Simulation summary

ordered Si0.5Ge0.25Sn0.25 (space group P3m1, trigonal), (0001) in-plane biaxial strain of -2% by SevenNet-0 (machine-learned potential) → volume per atom 23.9 Å³/atom
CrN6Ta3Zr2 (space group P3m1, trigonal) by PET-OMat-S (machine-learned potential) → volume per atom 11.2 Å³/atom
ThRu2 (space group Fd-3m), +2% biaxial strain in the (001) plane by r²SCAN → volume per atom 18.6 Å³/atom; vs observed: unstrained ThRu2 (Fd-3m): volume 18.67 Å³/atom (diffraction)
B1 silver(I) bromide by PBEsol → volume per atom 22.9 Å³/atom; vs observed: volume 24.04 Å³/atom (diffraction)